Calculated properties

formula  symmetry  system  functional  remark  result  experiment
Nb2WVC4  #8  -  SOGGA11  -  density of states within about 0.2 eV of the Fermi energy 0.702 states/eV per atom  -
silver dicyanamide  #62  +2% equibiaxial strain in (001)  B1WC  -  calculated minimum direct band gap 5.104 eV  -
stannite Cu2CdSiTe4  I-42m  +0.5% biaxial strain in the (001) plane  PET-OMAD-S (machine-learned potential)  -  volume 28 Å³ per atom  -
Al5N3P2  #160  -  PBEsol  -  volume 14 Å³ per atom  -
MgPt2Al  #139  -  PBEsol  -  ΘD (elastic) 319.0 K  -
ScIn2N3  Cmc21  -  r2SCAN  -  directional harmonic mean hole mass ⟨1/mh*⟩⁻¹ 0.791 m_0  -
Ti2MoAl  Fm-3m  -  r2SCAN  -  a-axis lattice constant 6.334 Å; mass density 5.715 g/cm³; average nearest-neighbor distance 2.743 Å  -
NaBaBiWO6  F-43m  -  r2SCAN  -  volume 15 Å³ per atom  -
ordered YOCl0.5Br0.5  #99  -  LDA  -  calculated bandgap 4.5 eV  -
ScZr3  #187  -  PBEsol  -  lowest q = 0 optical phonon frequency ν_opt (minus sign if imaginary) 60.69 cm-1; e-ph resistivity at 300 K (I ∥ ab) 60.19 μΩ-cm; e-ph resistivity at 300 K (I ∥ c) 97.84 μΩ-cm; λ 0.480; mean free path of electrons at 300 K 3.323 nm  -
Ti3Mn2Fe  #123  -  optB88-vdW  -  density of states within about 0.4 eV of the Fermi energy 0.922 states/eV per atom; spin polarization around the Fermi energy -25.77 %; largest atomic spin magnetic moment 0.626 μB  -
SrRhZnAl2  I4mm  -  r2SCAN  without LO-TO splitting  ω_max(Γ) 302 cm-1  -
Ta2Ni3Rh  #166  -  LDA  -  calculated bandgap 0.0 eV  -
GeRu2O6  #162  -  SevenNet-l3i5 (machine-learned potential)  without LO-TO splitting  ω_max(Γ) 710 cm-1  -
CaMgGe3  #31  -  PBEsol  -  density of states within about 0.2 eV of the Fermi energy 0.164 states/eV per atom  -
Ti  Ibam  -  HSE06  -  volume 17 Å³ per atom  Ti (P63/mmc): volume 17.66 Å³/atom (diffraction)
ordered Mg0.2Cd0.8S  #160  -  vdW-DF2  -  lowest q = 0 optical phonon frequency ν_opt (minus sign if imaginary) 29.80 cm-1  -
BaCaZnBi2  #36  (001) in-plane biaxial strain of +1.5%, no out-of-plane cell relaxation  r2SCAN  -  calculated minimum direct band gap 0.417 eV  -
ordered GaP0.2As0.8  #119  (001) in-plane biaxial strain of +1.6%, no out-of-plane cell relaxation  r2SCAN  without LO-TO splitting  ω_max(Γ) 344 cm-1  -
Sr4YSc7O16  #6  -  r2SCAN  without LO-TO splitting  ω_max(Γ) 652 cm-1  -
In4N2PAs  I-4  -  r²SCAN+D3(BJ)-ATM+SOC  -  volume 20 Å³ per atom  -
Nb2VMo  #5  -  r2SCAN  -  volume 16 Å³ per atom  -
TiNb2CoIr2Al6  #65  -  r2SCAN  -  formation enthalpy -0.6 eV/atom  -
ordered Ba0.5Ca0.5N2  #5  -  HSE06  -  density of states within about 0.4 eV of the Fermi energy 0.364 states/eV per atom  -
chalcopyrite CuBSe2  -  -  SevenNet-0 (machine-learned potential)  -  volume 17 Å³ per atom  -
iron disilicide  #123  uniaxial strain ε = +1% along [001]  HSE06  -  calculated bandgap 0.0 eV  unstrained FeSi2 (β, Cmce): band gap 0.85 eV (direct, approximate)
defect chalcopyrite cadmium indium telluride  -  pressure: 2 GPa  DD-r²SCANH  -  calculated minimum direct band gap 1.895 eV  CdIn2Te4 (I-4) at ambient pressure: smallest direct gap 1.25 eV
Nb5Ir  #10  -  LDA (VWN)  -  density of states within about 0.4 eV of the Fermi energy 0.795 states/eV per atom  -
InGa5Bi6  P3m1  at 2 GPa  r2SCAN  -  a-axis lattice constant 4.485 Å; unit-cell edge length c 21.85 Å; mass density 7.491 g/cm³; average nearest-neighbor distance 2.723 Å; minimum first-shell coordination distance d_min of Bi 2.705 Å; maximum first-shell Bi–neighbour separation r_max 2.869 Å  -
MgNi2In  #123  -  HSE06  -  density of states within about 0.2 eV of the Fermi energy 0.342 states/eV per atom; mean magnitude of the group velocity on the Fermi surface 7.874 10⁵ m/s; polycrystalline shear modulus in the Voigt-Reuss-Hill approximation 42.16 GPa; Young's modulus (Voigt–Reuss–Hill average) 112.7 GPa; elastic stiffness c11 198.2 GPa; elastic stiffness c12 40.48 GPa  -
ScCu4Cd  #216  +2.4% equibiaxial strain in (110)  PET-MAD-S 1.6 (machine-learned potential)  -  strain energy per atom 9.610 meV per atom; average in-plane stress (tensile positive) 4.383 GPa  -
NiAgCu3  #44  -  PBEsol  -  formation enthalpy 0.1 eV/atom  -